First-principles data

Fe₆SnGeC₂ in #123 by PET-OMat-S (machine-learned potential) -> polycrystalline shear modulus in the Voigt-Reuss-Hill approximation 109.4 GPa, Young's modulus E in the Hill approximation 277.7 GPa, C11 386.2 GPa, C12 122.3 GPa, C13 104.6 GPa, C33 374.1 GPa
α-caesium lead triiodide by DFT-PBEsol -> polycrystalline shear modulus in the Voigt-Reuss-Hill approximation 7.42 GPa, Young's modulus E in the Hill approximation 19.50 GPa, C11 43.46 GPa, C12 4.35 GPa, C44 3.35 GPa
AsSbSe₂Te in #160 by PBE+D3(BJ) -> polycrystalline shear modulus in the Voigt-Reuss-Hill approximation 28.39 GPa, Young's modulus E in the Hill approximation 70.17 GPa, C11 96.05 GPa, C12 28.18 GPa, C13 28.64 GPa
MnCoNi₆ in #123 by MEAM (force field) -> polycrystalline shear modulus in the Voigt-Reuss-Hill approximation 82.08 GPa, Young's modulus E in the Hill approximation 214.7 GPa, C11 315.4 GPa, C12 91.66 GPa, C13 151.3 GPa, C33 255.8 GPa
Sr2ScVO6 in P4/mmm by PET-OMAD-S (machine-learned potential) -> polycrystalline shear modulus in the Voigt-Reuss-Hill approximation 91.63 GPa, Young's modulus E in the Hill approximation 229.8 GPa, C11 303.8 GPa, C12 87.98 GPa, C13 74.52 GPa, C33 319.1 GPa
RbZn₄As₃ in #123 by optB88-vdW -> polycrystalline shear modulus in the Voigt-Reuss-Hill approximation 18.16 GPa, Young's modulus E in the Hill approximation 45.92 GPa, C11 80.34 GPa, C12 17.40 GPa, C13 17.00 GPa, C33 41.97 GPa
InBP2 in P-4m2 by DFT-r2SCAN -> polycrystalline shear modulus in the Voigt-Reuss-Hill approximation 61.23 GPa, Young's modulus E in the Hill approximation 152.7 GPa, C11 185.2 GPa, C12 33.47 GPa, C13 66.76 GPa
PbCdTe₂ in #12 by DFT-PBE -> polycrystalline shear modulus in the Voigt-Reuss-Hill approximation 22.70 GPa, Young's modulus E in the Hill approximation 58.44 GPa
CoPd₂Si₆ in #71 by PET-OMat-S (machine-learned potential) -> polycrystalline shear modulus in the Voigt-Reuss-Hill approximation 18.33 GPa, Young's modulus E in the Hill approximation 52.60 GPa, isotropic Poisson ratio (VRH) 0.435, longitudinal sound speed in the polycrystalline material 5.409 km/s, isotropic aggregate V_S 1.836 km/s, elastic Debye temperature θ_D 252.4 K
Ga₅P₃As₂ in #160 by PET-OMat-S (machine-learned potential) -> polycrystalline shear modulus in the Voigt-Reuss-Hill approximation 44.18 GPa, Young's modulus E in the Hill approximation 108.9 GPa, C11 133.3 GPa, C12 38.94 GPa, C13 30.13 GPa, C33 144.9 GPa
ZnHfO₃ in #161 by SevenNet-l3i5 (machine-learned potential) -> polycrystalline shear modulus in the Voigt-Reuss-Hill approximation 72.46 GPa, Young's modulus E in the Hill approximation 186.6 GPa, C11 267.5 GPa, C12 111.5 GPa, C13 92.78 GPa, C33 205.1 GPa
Mn₃Fe₃Sn₂ in #187 by PET-OMat-S (machine-learned potential) -> polycrystalline shear modulus in the Voigt-Reuss-Hill approximation 56.42 GPa, Young's modulus E in the Hill approximation 126.5 GPa, C11 133.4 GPa, C12 34.83 GPa, C13 -0.18 GPa, C33 164.7 GPa
Ga₂AlP₃ in #44 by DFT-PBE -> polycrystalline shear modulus in the Voigt-Reuss-Hill approximation 49.79 GPa, Young's modulus E in the Hill approximation 123.3 GPa
AuSbSSe in #160 by MACE-MPA-0 (machine-learned potential) -> polycrystalline shear modulus in the Voigt-Reuss-Hill approximation 5.52 GPa, Young's modulus E in the Hill approximation 15.81 GPa, C11 36.68 GPa, C12 27.34 GPa, C13 38.98 GPa, C33 123.4 GPa
HfZrVNb₂N₅ in #44 by SevenNet-l3i5 (machine-learned potential) -> polycrystalline shear modulus in the Voigt-Reuss-Hill approximation 73.69 GPa, Young's modulus E in the Hill approximation 202.1 GPa, isotropic Poisson ratio (VRH) 0.371, longitudinal sound speed in the polycrystalline material 6.424 km/s, isotropic aggregate V_S 2.909 km/s, elastic Debye temperature θ_D 439.1 K
HfWN₂ in #174 by PET-OMat-S (machine-learned potential) -> polycrystalline shear modulus in the Voigt-Reuss-Hill approximation 147.0 GPa, Young's modulus E in the Hill approximation 376.4 GPa, C11 454.6 GPa, C12 228.5 GPa, C13 158.2 GPa, C33 574.3 GPa
Ni₂AgCuIn₂ in #38 by MACE-MPA-0 (machine-learned potential) -> polycrystalline shear modulus in the Voigt-Reuss-Hill approximation 26.34 GPa, Young's modulus E in the Hill approximation 71.56 GPa
Sn2PbSi in P3m1 by PET-OMAD-S (machine-learned potential) -> polycrystalline shear modulus in the Voigt-Reuss-Hill approximation 16.53 GPa, Young's modulus E in the Hill approximation 43.86 GPa, C11 64.45 GPa, C12 31.68 GPa, C13 26.89 GPa, C33 79.81 GPa
Ga8P3As3Sb2 in Pm by GFN1-xTB (tight binding) -> polycrystalline shear modulus in the Voigt-Reuss-Hill approximation 29.42 GPa, Young's modulus E in the Hill approximation 75.99 GPa, isotropic Poisson ratio (VRH) 0.292, Vickers hardness (empirical model) 4.442 GPa, longitudinal sound speed in the polycrystalline material 4.601 km/s, isotropic aggregate V_S 2.495 km/s
Cd₂SeTe in #160 by PET-OMat-S (machine-learned potential) -> polycrystalline shear modulus in the Voigt-Reuss-Hill approximation 13.78 GPa, Young's modulus E in the Hill approximation 37.04 GPa, C11 62.36 GPa, C12 29.96 GPa, C13 26.20 GPa, C33 65.76 GPa
R8 elemental silicon by DFT-PBEsol (remark: doubtful) -> polycrystalline shear modulus in the Voigt-Reuss-Hill approximation 64.73 GPa, Young's modulus E in the Hill approximation 155.3 GPa, isotropic Poisson ratio (VRH) 0.199, Vickers hardness (empirical model) 9.775 GPa, longitudinal sound speed in the polycrystalline material 8.095 km/s, isotropic aggregate V_S 4.960 km/s [measured: Si (Fd-3m): shear modulus = 63.7 GPa (300 K, sqrt(C44(C11-C12)/2) from single-crystal constants), Poisson's ratio = 0.28 (298 K), Vickers hardness = 12 GPa, transverse speed of sound = 5.35 km/s (298 K, isotropic average from elastic moduli); Si (cubic, Fd-3m): longitudinal speed of sound = 8.98 km/s (0 K); Si (phase not stated): Young's modulus = 160 GPa (membrane material)]
IrNi₃Ge₂Si₂ in #6 by MACE-MPA-0 (machine-learned potential) -> polycrystalline shear modulus in the Voigt-Reuss-Hill approximation 68.70 GPa, Young's modulus E in the Hill approximation 180.4 GPa
In₂GaP₃ in #156 by PET-OMat-S (machine-learned potential) -> polycrystalline shear modulus in the Voigt-Reuss-Hill approximation 34.70 GPa, Young's modulus E in the Hill approximation 87.78 GPa, C11 112.3 GPa, C12 38.74 GPa, C13 32.40 GPa, C33 128.8 GPa
PdZnPb₂O₆ in #146 by DFT-PBEsol -> polycrystalline shear modulus in the Voigt-Reuss-Hill approximation 35.92 GPa, Young's modulus E in the Hill approximation 97.29 GPa, C11 224.2 GPa, C12 121.8 GPa, C13 74.46 GPa, C33 109.5 GPa